First-principles data

- Cd₄HgSe₂Te₃ in R3m, rhombohedral: r2SCAN-L calculated band gap 0.25 eV
- Ge₂SeTe, two-dimensional structure, uniaxial ε = +3% along the shortest lattice translation: GW (G0W0 from r2SCAN) calculated band gap 0.99 eV
- BeCd₄S₅ in I4̄, tetragonal, +2.25% (001) biaxial strain: HSE06 calculated band gap 2.48 eV
- Zr₃Ir₂RhGa₃ in P6̄2m, hexagonal: r2SCAN calculated band gap 0.00 eV
- AgTeS₂ in Pmn2₁, orthorhombic, +1% (010) biaxial strain: r2SCAN+SOC calculated band gap 0.00 eV
- Mg₂NbO₃ in C2/m, monoclinic: HSE06 (remark: doubtful: a missing or small moment may come from starting with too little spin, or none) calculated band gap 0.00 eV
- RhSn₂ in Fddd, orthorhombic: PBEsol calculated band gap 0.00 eV [expt.: RhSn2 (C16, I4/mcm): band gap 0 eV (a metal, no gap)]
- Ca₂TeF₂ in P3̄m1, trigonal, -0.5% (112̄0) biaxial strain: DD-r2SCANH calculated band gap 3.28 eV
- Cu₃AgGa₂Al₂Te₈ in C2, monoclinic, +0.8% (001) biaxial strain: HSE06 calculated band gap 0.91 eV
- SrAgAsS₄ in I4̄, tetragonal: HSE06 calculated band gap 3.05 eV
- Pd₅Cu₄ in I4/mmm, tetragonal, +2% equibiaxial strain in (100), other strain components zero: LDA calculated band gap 0.00 eV
- WMoSe₄ in P6̄m2, hexagonal, P6̄m2 ordered phase, 0% dissimilar pairs: HSE06+D3 calculated band gap 1.50 eV [expt.: Mo0.5W0.5Se2 (monolayer, P63/mmc): optical gap 1.65 eV (monolayer, 12 K, photoluminescence)]
- TiAu₄ in Pnma, orthorhombic, -0.75% (001) biaxial strain: r2SCAN calculated band gap 0.00 eV
- Pd₅Mg in C2/m, monoclinic: r2SCAN+SOC calculated band gap 0.00 eV
- Mn₃Sn₂ in Pnma, orthorhombic, shear strain of +5.4% between the [100] and [010] directions: LDA calculated band gap 0.00 eV
- Zr₂CdN in Cmcm, orthorhombic: rev-vdW-DF2 calculated band gap 0.00 eV
- Ag12Zn3Sn in P4/mmm: PBEsol calculated band gap 0.00 eV
- CO2-III in Cmce, at 6 GPa: PBEsol+D3 calculated band gap 5.81 eV
- SrMnO₃ in R3̄c, rhombohedral, collinear AFM, moments changing sign from one (0001) plane to the next: HSE06 calculated band gap 1.99 eV [expt.: SrMnO3 (4H hexagonal perovskite, P63/mmc): band gap 2.5 eV (film, UV-Vis transmission)]
- Pb₂ZnO₂Cl₂ in C2/m, monoclinic: DD-r2SCANH calculated band gap 4.15 eV
- CaRhFeAsP in Imm2, +0.75% shear strain between [010] and [001]: r2SCAN calculated band gap 0.00 eV
- YScTl₂Se₄ in P2/m, monoclinic: PBE0 calculated band gap 1.91 eV
- LaCu₂O₄ in I4₁/a, tetragonal: GAM calculated band gap 0.00 eV
- CsCrTe₂ in R3m, rhombohedral, -0.5% (0001) biaxial strain: HSE06 calculated band gap 1.01 eV
- SrC₂ in P1̄, triclinic: rVV10 calculated band gap 1.75 eV
- In₆GaAlN₈ in P3m1, trigonal, +2.4% equibiaxial strain in (0001), other strain components zero: r2SCAN calculated band gap 0.54 eV
- rhombohedral BiAlO3 in R3c, -2.4% uniaxial strain along [11-20]: r2SCAN calculated band gap 3.28 eV
- CdI2-type SiS₂ in P3̄m1, trigonal, shear strain of +2.25% between the [0001] and [112̄0] directions: r2SCAN+D3(BJ) calculated band gap 1.71 eV
- BeZnHg₃Te₅ in Pm, monoclinic, -2% (001) biaxial strain: GW (G0W0 from r2SCAN) calculated band gap 0.70 eV
- GeAsSe in Pnna, +1.5% uniaxial strain along [100]: r2SCAN+D3(BJ) calculated band gap 1.79 eV
- C15 LaNi₂: HSE06 calculated band gap 0.00 eV [expt.: LaNi2 (phase not stated): band gap 0 eV (a metal, no gap)]
- ZrTaGaC in P3̄m1, trigonal: LDA calculated band gap 0.00 eV